DFT results

We ran DFT-PBEsol on Cd2PbSTe2 [P3m1] and found that its computed band gap is 0.50 eV.
We ran PET-OMAD-S (machine-learned potential) on Li2GeMoN4 [I-4] (+2% biaxial strain in the (001) plane) (remark: without LO-TO splitting) and found that its highest zone-center phonon frequency is 904 cm⁻¹.
When AuYSSe [Cmm2] is calculated with DD-r2SCANH, the computed smallest direct gap is 1.273 eV.
We ran DFT-HSE06 on WMo2O8 [P-3m1] (+1.5% biaxial strain in the (0001) plane) and found that its density of states within about 0.4 eV of the Fermi level is 0.227 states/eV per atom.
When RuGaGe [F-43m] is calculated with OFR2, the formation energy is -0.06 eV per atom.
When Ca2CN2O [R-3m] is calculated with MS1, the hole mass (harmonic mean over directions) is 1.117 m_e.
We ran DFT-r2SCAN on Cu2In [R3m] and found that its volume is 15.6 Å³ per atom.
We ran DFT-HSE06 on Ge2Sn4SiC [Amm2] and found that its formation energy is 0.45 eV per atom.
When ordered AlP0.25As0.75 [Pmm2] is calculated with DFT (LDA), the volume is 21.8 Å³ per atom.
We ran PET-OMat-S (machine-learned potential) on NbMo2 [P4/mmm] and found that its shear modulus (Hill average) is 80.88 GPa, its Young's modulus (Hill average) is 216.7 GPa, its elastic constant C11 is 382.9 GPa, its elastic constant C12 is 147.5 GPa, its elastic constant C13 is 146.6 GPa and its elastic constant C33 is 376.6 GPa.
When ordered Mg0.2Hg0.8S0.2Se0.2Te0.6 [Cm] is calculated with AM05, the computed band gap is 0.00 eV.
We ran BLYP on KBrF2 [P6_3/mmc] and found that its formation energy is -1.99 eV per atom.
We ran DFT-r2SCAN on Ni2Co2Ru [R-3m] (+0.8% biaxial strain in the (0001) plane) and found that its net magnetic moment is 1.04 μB per atom.
We ran DFT-PBEsol on ordered Mo0.5W0.5TiSiGe3 [C2] and found that its formation energy is -0.34 eV per atom.
When SnPbMg2S4 [Pmm2] (on the lattice of Mg2PbSnSe4) is calculated with DD-r2SCANH, the computed band gap is 1.95 eV.
We ran N12-SX on MgYScPt2 [I-4m2] (+1.5% biaxial strain in the (001) plane) and found that its density of states within about 0.2 eV of the Fermi level is 0.553 states/eV per atom.
We ran DFT-r2SCAN on Zr3Ga [Pm-3n] and found that its resistivity at 300 K is 56.4 μΩ cm.
When SnRu3Sc2 [Cmmm] is calculated with PET-MAD-S 1.6 (machine-learned potential), the volume is 16.2 Å³ per atom.
When Al4CuAg2Ir [P3m1] (-1.6% uniaxial strain along [11-20]) is calculated with DFT-HSE06, the volume is 15.7 Å³ per atom.
When In5PdCa [P4/mmm] is calculated with DFT-r2SCAN, the density is 7.194 g/cm³, the mean distance to the nearest neighbour is 2.927 Å, the lattice constant a is 4.721 Å, the lattice constant c is 7.464 Å and the mean distance from the Pd site to its 8 nearest neighbours is 2.801 Å.
We ran DFT-HSE06 on BaSnF6 [Fm-3m] (-1.6% biaxial strain in the (001) plane) (remark: without LO-TO splitting) and found that its highest zone-center phonon frequency is 623 cm⁻¹.
When MgAgSb [F-43m] is calculated with PET-OMAD-S (machine-learned potential), the longitudinal speed of sound in a polycrystal is 3.628 km/s, the transverse speed of sound in a polycrystal is 1.558 km/s and the elastic Debye temperature is 185.5 K. As measured, MgAgSb (I-4c2) has a transverse speed of sound of 1.715 km/s. As measured, MgAgSb (phase not stated) has a longitudinal speed of sound of 3708 m/s (polycrystal).
When TlCl2Br [Cm] is calculated with r2SCAN+D3(BJ), the computed band gap is 2.15 eV.
When Sn3CdTeSSe2 [Amm2] is calculated with DFT-PBEsol, the density of states within about 0.2 eV of the Fermi level is 0.118 states/eV per atom.
We ran DFT-HSE06 on Cs2SiCl5I [I4mm] and found that its elastic Debye temperature is 124.8 K.
We ran DFT (LDA) on purple plague (AuAl2) [Fm-3m] (+2.4% biaxial strain in the (001) plane) and found that its density of states within about 0.2 eV of the Fermi level is 0.303 states/eV per atom, its mean Fermi velocity is 10.59 10⁵ m/s, its energy relative to the unstrained cell is 8.126 meV/atom and its mean in-plane stress, positive in tension is 3.315 GPa.
We ran PET-OMat-S (machine-learned potential) on AgNi [Pm-3m] and found that its bulk modulus is 132 GPa.
We ran DFT-PBEsol on wolframite-type scandium orthotantalate (+1.5% biaxial strain in the (010) plane, other dimensions held) and found that its energy relative to the unstrained cell is 7.086 meV/atom and its mean in-plane stress, positive in tension is 6.369 GPa.
We ran DFT-HSE06 on ZnSr4S5 [I4/mmm] and found that its bulk modulus is 52 GPa.
When Pd2ZrMg [P4/mmm] is calculated with SevenNet-l3i5 (machine-learned potential), the formation energy is -0.65 eV per atom.
We ran DFT-PBEsol on CuHf2B2 [Cmmm] and found that its volume is 12.4 Å³ per atom.
We ran DFT-PBEsol on AlAgGeS4 [I-4] and found that its elastic constant C33 is 58.74 GPa, its elastic constant C44 is 31.03 GPa, its highest zone-centre vibration of the computed cell is 437.1 cm⁻¹, its Poisson's ratio (Hill average) is 0.270, its longitudinal speed of sound in a polycrystal is 4.307 km/s and its transverse speed of sound in a polycrystal is 2.418 km/s.